* Fe<sub>2</sub>CoPd in P4/mmm, -4.5% (001) biaxial strain: EAM (force field) energy relative to the unstrained structure 8.896 meV atom⁻¹, average in-plane stress (σ<sub>xx</sub> + σ<sub>yy</sub>)/2 (tensile > 0) -2.650 GPa
* ordered InAs<sub>0.4</sub>Sb<sub>0.6</sub> in R3m, 0.5 GPa: PBE volume strain ε<sub>V</sub> -1.197 %
* InAu<sub>3</sub>Se<sub>2</sub> in Pmmm: PET-OMAD-S (machine-learned potential) (remark: doubtful: it relaxed to a cell whose proportions differ from the given one's by over 8%) lowest q = 0 optical phonon frequency ν<sub>opt</sub> (minus sign if imaginary) -161.5 1/cm
* HgZn3S4 in P3m1: PBE (remark: doubtful) mean electronic dielectric constant ε<sub>∞</sub> 6.930, n<sub>avg</sub> (long-wavelength limit, mean over directions) 2.632
* ordered Zr<sub>0.5</sub>Ti<sub>0.5</sub>Se<sub>2</sub> in P2<sub>1</sub>/m: PBE mean atomic volume 22.4 Å3/atom [expt.: Zr0.5Ti0.5Se2 (P2/m): volume 23.13 Å³/atom (diffraction)]
* TiMoN<sub>2</sub> in P-3m1, +3% strain applied along the [1-100] axis: vdW-DF2 mean atomic volume 10.8 Å3/atom
* Y<sub>2</sub>Ru<sub>3</sub>Ni in R-3m, +1% (11-20) biaxial strain: PBEsol mean density of states in a window of roughly ±0.2 eV centred on E<sub>F</sub> 0.743 states/eV per atom, energy relative to the unstrained structure 2.072 meV atom⁻¹, average in-plane stress (σ<sub>xx</sub> + σ<sub>yy</sub>)/2 (tensile > 0) 2.024 GPa
* θ-TaN in P-6m2: vdW-DF lowest q = 0 optical phonon frequency ν<sub>opt</sub> (minus sign if imaginary) 501.6 1/cm
* ordered FeSe<sub>0.25</sub>Te<sub>0.75</sub> in P-6m2: PET-OMat-S (machine-learned potential) second-order elastic constant C<sub>44</sub> 17.42 GPa, Poisson's ratio (Voigt–Reuss–Hill average) 0.207, v<sub>L</sub> (polycrystal) 2.786 km s⁻¹, polycrystalline transverse sound velocity 1.694 km s⁻¹, Debye temperature from elastic constants 211.2 K
* ordered In<sub>0.5</sub>Al<sub>0.5</sub>N in P3m1, +1% (10-10) biaxial strain: HSE06@PBE calculated E<sub>g</sub> (direct) 1.910 eV [expt.: In0.5Al0.5N (alloy, wurtzite, P63mc): optical gap 2.56 eV (film, sputtered on sapphire, degenerate n-type 10^20-10^21 cm-3, Burstein-Moss shifted)]
* ordered Ga<sub>0.5</sub>Al<sub>0.5</sub>P in R3m, -1.5% (11-20) biaxial strain: LDA energy relative to the unstrained structure 5.408 meV atom⁻¹, average in-plane stress (σ<sub>xx</sub> + σ<sub>yy</sub>)/2 (tensile > 0) -2.860 GPa
* Ti<sub>5</sub>C<sub>2</sub>N<sub>3</sub> in I4/mmm, -0.5% (110) biaxial strain: GFN1-xTB (tight binding) mean atomic volume 9.4 Å3/atom
* HfSnSe4 in Imma: PBE E<sub>form</sub> -0.79 eV/atom
* InSc<sub>2</sub>N<sub>3</sub> in Immm, same cell size and shape as YSc<sub>2</sub>N<sub>3</sub>: PBEsol mean distance to the closest neighbouring atom 2.259 Å, average In-site bond length (6 nearest neighbors) 2.349 Å
* FeNbAs2Cl2 in P-6m2, spins ferromagnetic: PBE calculated bandgap energy 0.00 eV
* Ag<sub>3</sub>IBr<sub>2</sub> in P-3m1: PBE bulk modulus B<sub>0</sub> 37 GPa
* ZrTa in Cmmm: PET-OMat-S (machine-learned potential) Voigt–Reuss–Hill shear modulus 14.21 GPa, aggregate Young's modulus Y (VRH) 41.01 GPa, total-energy difference E − E_P-3m1 -76.50 meV atom⁻¹, Poisson's ratio (Voigt–Reuss–Hill average) 0.444, v<sub>L</sub> (polycrystal) 3.538 km s⁻¹, polycrystalline transverse sound velocity 1.128 km s⁻¹
* ordered W<sub>0.5</sub>Mo<sub>0.5</sub>S<sub>2</sub>, 2D sheet, -1% in-plane biaxial strain: PBE hole effective mass m<sub>h</sub>* harmonically averaged over directions 0.501 m_0, energy relative to the unstrained structure 3.415 meV atom⁻¹, avg. in-plane σ<sub>2D</sub> (tension > 0) -1.769 N/m
* Ni<sub>2</sub>CoAl in P3m1, 2.5 GPa: PBEsol length of lattice vector a 2.564 Å, lattice parameter c 7.747 Å, ρ<sub>calc</sub> 7.652 g/cm3, mean distance to the closest neighbouring atom 2.415 Å, average Ni-site bond length (12 nearest neighbors) 2.502 Å
* Cr<sub>3</sub>TaCN<sub>3</sub> in P3m1, +0.8% strain applied along the [0001] axis: PBEsol average transverse strain -0.205 %
* ZrSiO4 in I41/amd: PBE hole effective mass m<sub>h</sub>* harmonically averaged over directions 2.493 m_0
* SiGe in P-3m1, -1.5% uniaxial strain along [0001]: GFN1-xTB (tight binding) mean atomic volume 23.0 Å3/atom
* LiAs in P4/mmm: PET-MAD-S 1.6 (machine-learned potential) Voigt–Reuss–Hill shear modulus 14.40 GPa, aggregate Young's modulus Y (VRH) 39.74 GPa, second-order elastic constant C<sub>11</sub> 109.1 GPa, second-order elastic constant C<sub>12</sub> 36.52 GPa, second-order elastic constant C<sub>13</sub> 30.02 GPa, second-order elastic constant C<sub>33</sub> 87.11 GPa
* Ir<sub>3</sub>NiSi<sub>4</sub> in Pm: PBEsol average Ir-site bond length (10 nearest neighbors) 2.610 Å